Computed values

Within r2SCAN, RhSn2 in I4/mcm (+2% biaxial strain in the (001) plane) is found to have a volume of 20.3 Å³ per atom. In the lab, unstrained RhSn2 (I4/mcm) shows a volume of 19.37 Å³/atom (diffraction).
Al4 Co2 Ir3 in Pmmm (FM configuration) was studied in PBEsol, where its volume equals 16.2 Å³ per atom.
Within MACE-MPA-0 (machine-learned potential), Mn2 Sc2 Ta1 in Cmmm is found to have a volume of 17.5 Å³ per atom.
TiVCrN3 in P3m1 was studied in SCAN (remark: doubtful), where its volume equals 9.2 Å³ per atom.
Sn4SiC5 in R3m was studied in r²SCAN+rVV10, where its volume equals 16.3 Å³ per atom.
Ag4 In4 S3 Se5 in P1 (under biaxial strain of +2% in the (001) plane) was studied in PET-OMat-S (machine-learned potential), where its volume equals 28.0 Å³ per atom.
Fe1 P1 Ta4 in P4/mcc (under biaxial strain of +1.2% in the (001) plane) was studied in PBEsol, where its volume equals 15.5 Å³ per atom.
hexagonal Mn₃Sn was studied in PBEsol, where its volume equals 13.2 Å³ per atom. In the lab, it shows a volume of 15.77 Å³/atom (diffraction).
Within MACE-MPA-0 (machine-learned potential), Al1 Ga1 in R-3m is found to have a volume of 17.3 Å³ per atom.
Ti2W3Ni in C2 (at 2 GPa) was studied in EAM (force field) (remark: doubtful), where its volume equals 15.8 Å³ per atom.
wurtzite ZnSe in P63mc (-1.5% uniaxial strain along [11-20]) was studied in PBEsol, where its volume equals 22.2 Å³ per atom. Measurements on unstrained ZnSe (P63mc) find a volume of 22.39 Å³/atom (diffraction).
Within PBEsol, Mg2CdHgTe4 in I-4 (-3% biaxial strain in the (001) plane) is found to have a volume of 33.1 Å³ per atom.
Within HSE06, Be2 Pb3 S5 in C2/m is found to have a volume of 22.6 Å³ per atom.
Within PET-OMat-S (machine-learned potential), Ir2 Si1 Zr1 in Cmcm (under biaxial strain of -0.75% in the (010) plane) is found to have a volume of 15.6 Å³ per atom.
Within HSE12s, Co1 Ni1 Pt1 Ta1 in F-43m is found to have a volume of 13.0 Å³ per atom.
Within HSE06, In6 O8 Ta1 V1 in Pmm2 is found to have a volume of 19.9 Å³ per atom.
Within r²SCAN+D3(BJ), Se3 V2 in C2/m (under uniaxial strain of -1.6% in the [010] direction) is found to have a volume of 19.2 Å³ per atom.
Hf1 Mn2 O9 Pb3 in P-3m1 was studied in PBEsol, where its volume equals 11.9 Å³ per atom.
Al2 B1 Ga2 P5 in R3m (R3m site ordering, fraction of unlike pairs = 14%) was studied in r2SCAN, where its volume equals 18.7 Å³ per atom.
H1 K1 O2 Si1 in Cmcm was studied in HSE06 (remark: doubtful: it relaxed to a cell whose proportions differ from the given one's by over 8%), where its volume equals 25.6 Å³ per atom.
C3H3BrN2O3 in P21/m was studied in LDA, where its volume equals 10.5 Å³ per atom.
Within vdW-DF3-opt1, B2 Br3 I3 in Pm (at 8 GPa) is found to have a volume of 23.9 Å³ per atom.
AlGeTaO6 in P42nm (+2% uniaxial strain along [001]) was studied in PBEsol, where its volume equals 10.1 Å³ per atom.
PdAu3Sn6 in P3m1 was studied in PBEsol, where its volume equals 23.1 Å³ per atom.
La2Zr2O7 in Fd-3m (+1.2% biaxial strain in the (111) plane) was studied in r2SCAN, where its volume equals 14.6 Å³ per atom. Experiment gives unstrained La2Zr2O7 (Fd-3m) a volume of 14.26 Å³/atom (diffraction).
Pb1 S1 Se4 Zn4 in I-4m2 was studied in GAM, where its volume equals 26.9 Å³ per atom.
Within HISS, Co2NiIrAl4 in Pmm2 (remark: doubtful) is found to have a volume of 12.2 Å³ per atom.
Within LDA, C₆H₄F₄Br₂P₂ in P-1 (at 4.5 GPa) is found to have a volume of 11.6 Å³ per atom.
Mo3 S2 Se6 V1 in Pm (under biaxial strain of -1.2% in the (001) plane) was studied in rev-vdW-DF2, where its volume equals 19.2 Å³ per atom.
Co4Ga3Ge in R-3m was studied in MACE-MPA-0 (machine-learned potential), where its volume equals 11.9 Å³ per atom.
Hf1 O6 Sn1 Zn2 in R3 was studied in SevenNet-l3i5 (machine-learned potential), where its volume equals 11.8 Å³ per atom.
Bi1 Cs1 Na2 in Fm-3m was studied in r2SCAN, where its volume equals 34.6 Å³ per atom.